{"compound": "Co2GaMn", "space_group": "P4/mmm, #123", "system": "33% unlike-species pairs, P4/mmm ordering", "method": "PET-OMat-S (machine-learned potential)", "cell volume per atom [Å^3/atom]": 11.7}
{"compound": "RhSn2", "space_group": "Cmce, #64", "method": "GGA-PBEsol", "cell volume per atom [Å^3/atom]": 20.2, "measured": "RhSn2 (I4/mcm): volume = 19.37 Å³/atom (diffraction)"}
{"compound": "CN4Nb5", "space_group": "R-3m, #166", "system": "5 GPa", "method": "GGA-PBEsol", "cell volume per atom [Å^3/atom]": 10.5}
{"compound": "CO2", "space_group": "Cmce", "system": "at 2 GPa", "method": "rVV10", "cell volume per atom [Å^3/atom]": 12.3, "measured": "CO2 (Pa-3) at ambient pressure: volume = 14.82 Å³/atom (150 K, diffraction)"}
{"compound": "AsSc4Te2Ti", "space_group": "P2/m, #10", "method": "r²SCAN+rVV10", "remark": "not the ground state", "cell volume per atom [Å^3/atom]": 23.7}
{"compound": "C4H7BrINS2", "space_group": "Cc, #9", "method": "PET-OMAD-S+D3(BJ) (machine-learned potential)", "cell volume per atom [Å^3/atom]": 12.9, "measured": "volume = 14.56 Å³/atom (293 K, diffraction)"}
{"compound": "ZrTi3Ge2", "space_group": "Fmm2", "method": "r²SCAN", "cell volume per atom [Å^3/atom]": 17.2}
{"compound": "Ag3Pt", "space_group": "Pm-3m, #221", "method": "EAM (force field)", "cell volume per atom [Å^3/atom]": 15.9}
{"compound": "coronene", "space_group": "P2_1/c, #14", "system": "2 GPa", "method": "HSE06+D3", "cell volume per atom [Å^3/atom]": 8.7, "measured": "C24H12 (P21/c) at ambient pressure: volume = 9.92 Å³/atom (diffraction)"}
{"compound": "Bi2Hf3VZr3", "space_group": "P-62m, #189", "method": "SOGGA", "cell volume per atom [Å^3/atom]": 21.5}
{"compound": "ordered Ba0.5Sr0.5ZrO3", "space_group": "R3m, #160", "system": "15 GPa", "method": "MACE-MPA-0 (machine-learned potential)", "cell volume per atom [Å^3/atom]": 13.9}
{"compound": "AsGePSnZn", "space_group": "P1, #1", "system": "ε_biax = -2% in the (001) plane", "method": "LDA", "cell volume per atom [Å^3/atom]": 20.3}
{"compound": "InNiSn", "space_group": "F-43m, #216", "method": "LDA", "cell volume per atom [Å^3/atom]": 18.6}
{"compound": "F6GaTl", "space_group": "R-3, #148", "method": "HSE", "cell volume per atom [Å^3/atom]": 14.3}
{"compound": "Nb3VPt8", "space_group": "Immm", "method": "HSE", "cell volume per atom [Å^3/atom]": 15.7}
{"compound": "FeGa2", "space_group": "P4/mmm, #123", "method": "optB88-vdW", "remark": "not the ground state; doubtful", "cell volume per atom [Å^3/atom]": 15.4}
{"compound": "CoPd3Pt3", "space_group": "R3m, #160", "system": "FM state", "method": "r²SCAN", "remark": "doubtful", "cell volume per atom [Å^3/atom]": 14.6}
{"compound": "CdIn2SiO6", "space_group": "R3", "system": "+1.5% uniaxial strain along [0001]", "method": "GGA-PBEsol", "cell volume per atom [Å^3/atom]": 11.3}
{"compound": "In2Ga2PAs3", "space_group": "F-43m", "method": "r²SCAN", "cell volume per atom [Å^3/atom]": 24.9}
{"compound": "Ag9Zn", "space_group": "P4/m, #83", "method": "SevenNet-0 (machine-learned potential)", "cell volume per atom [Å^3/atom]": 17.8}
{"compound": "B2 InY", "method": "PET-MAD-S 1.6 (machine-learned potential)", "cell volume per atom [Å^3/atom]": 26.5, "measured": "volume = 27.65 Å³/atom (diffraction)"}
{"compound": "alpha-PbO2-type magnesium dihydride", "method": "TM", "cell volume per atom [Å^3/atom]": 9.6, "measured": "MgH2 (P42/mnm): volume = 10.27 Å³/atom (diffraction)"}
{"compound": "CoPt7", "space_group": "Fm-3m, #225", "method": "optB86b-vdW", "cell volume per atom [Å^3/atom]": 14.9}
{"compound": "Al2B2Cr3", "space_group": "Cmmm, #65", "method": "GGA-PBEsol", "remark": "not the ground state", "cell volume per atom [Å^3/atom]": 10.4}